We ran LDA on rhombohedral Cu₄C₄N₄Se₃S (R3m) (remark: doubtful: it includes the strain energy of another functional's geometry) and found that its formation energy is 0.26 eV per atom.

When rhombohedral Ag₃Cu (R-3m) is calculated with vdW-DF-cx (remark: doubtful: it includes the strain energy of another functional's geometry), the formation energy is 0.07 eV per atom.

We ran r²SCAN+D3(BJ)-ATM on trigonal Ti₈Al₂C₃N₃ (P3m1) and found that its formation energy is -1.32 eV per atom.

When tetragonal LiAl₂In₃S₄Se₄ (P-4) is calculated with PBEsol, the formation energy is -0.77 eV per atom.

We ran r2SCAN on tetragonal Sc₄ZrZn (P4/mmm) and found that its formation energy is -0.12 eV per atom.

We ran r²SCAN+rVV10 on monoclinic In₃Al₂GaP₆ (Cm) and found that its formation energy is -0.49 eV per atom.

We ran r2SCAN on monoclinic Zr₂Ti₂As₄Te₃Se (C2) and found that its formation energy is -0.92 eV per atom.

When orthorhombic LuInO₃ (Pnma) is calculated with MACE-MPA-0+D3(BJ) (machine-learned potential), the formation energy is -2.81 eV per atom.

We ran r²SCAN-L on orthorhombic NbV₃Mo₂Si₄ (Amm2) (remark: doubtful: it includes the strain energy of another functional's geometry) and found that its formation energy is -0.40 eV per atom.

When a two-dimensional (2D) nanosheet of rhombohedral AlSiTe (R-3m) (1 layer) is calculated with HSE06 (remark: doubtful: it includes the strain energy of another functional's geometry), the formation energy is -0.33 eV per atom.

When a two-dimensional (2D) nanosheet of rhombohedral CaTlTeI (R3m) (1 layer) is calculated with LDA, the formation energy is -1.17 eV per atom.

We ran SG4 on monoclinic Sn₃Ge₃Se₂S₂Te₂ (Cm) (remark: doubtful: it includes the strain energy of another functional's geometry) and found that its formation energy is -0.28 eV per atom.

We ran LDA on rhombohedral CdPbO₃ (R-3) (remark: doubtful: it includes the strain energy of another functional's geometry) and found that its formation energy is -1.23 eV per atom.

When BaPbHfZrO6 (Cm) is calculated with LDA, the formation energy is -3.40 eV per atom.

We ran r2SCAN on tetragonal MgCd₄O₅ (I4/mmm) and found that its formation energy is -1.54 eV per atom.

We ran r2SCAN on orthorhombic Cs₃RbAu₄O₄ (Imm2) and found that its formation energy is -0.94 eV per atom.

When triclinic CuAgAl₂S₂Te₂ (P1) is calculated with rSCAN (remark: doubtful: it includes the strain energy of another functional's geometry), the formation energy is -0.65 eV per atom.

As measured, K2ReBr6 (Fm-3m) has a formation enthalpy of -1036 kJ/mol (solution thermochemistry). We ran PBEsol on antifluorite K2ReBr6 (Fm-3m) (remark: not the ground state) and found that its formation energy is -1.10 eV per atom.

When tetragonal TaNbC₂ (I4₁/amd) is calculated with r²SCAN+SOC (remark: doubtful: it includes the strain energy of another functional's geometry), the formation energy is -0.71 eV per atom.

When monoclinic AgCl₄ (C2/m) is calculated with rev-vdW-DF2, the formation energy is -0.30 eV per atom.

When orthorhombic Sr₂Ga₃ (Cmcm) is calculated with r2SCAN, the formation energy is -0.56 eV per atom.

We ran HSE06 on orthorhombic Sr₃Zn₂Sn₂ (Immm) (remark: doubtful: it includes the strain energy of another functional's geometry) and found that its formation energy is -0.54 eV per atom.

We ran rev-vdW-DF2 on tetragonal TiIr₄Al₅ (P4/mmm) (remark: doubtful: it includes the strain energy of another functional's geometry) and found that its formation energy is -0.78 eV per atom.

We ran OFR2 on tetragonal Ag₄Bi₃SbO₄S₄ (I4mm) (remark: doubtful: it includes the strain energy of another functional's geometry) and found that its formation energy is -0.69 eV per atom.

When monoclinic Ca₂LaInS₄ (P2/m) is calculated with WC, the formation energy is -1.86 eV per atom.

We ran vdW-DF-cx on Ca2Mg3Ir (P63/mmc) (remark: doubtful: it includes the strain energy of another functional's geometry) and found that its formation energy is -0.21 eV per atom.

When Pt2AuZn6 (C2/m) is calculated with PBEsol, the formation energy is -0.34 eV per atom.

We ran r2SCAN on tetragonal RhPdBi₄ (P4/mmm) and found that its formation energy is -0.18 eV per atom.

When tetragonal CoNi₂Ga₃ (P4/mmm) is calculated with SevenNet-0 (machine-learned potential), the formation energy is -0.35 eV per atom.

When AgBrCl (Cm) is calculated with r²SCAN+D3(BJ), the formation energy is -0.51 eV per atom.

When rhombohedral Li₂TeI₆ (R-3) is calculated with PBEsol+D3(BJ) (remark: doubtful: it includes the strain energy of another functional's geometry), the formation energy is -1.01 eV per atom.

We ran r2SCAN on In2Ga2S3Se3 (C2) (remark: doubtful: it includes the strain energy of another functional's geometry) and found that its formation energy is -0.62 eV per atom.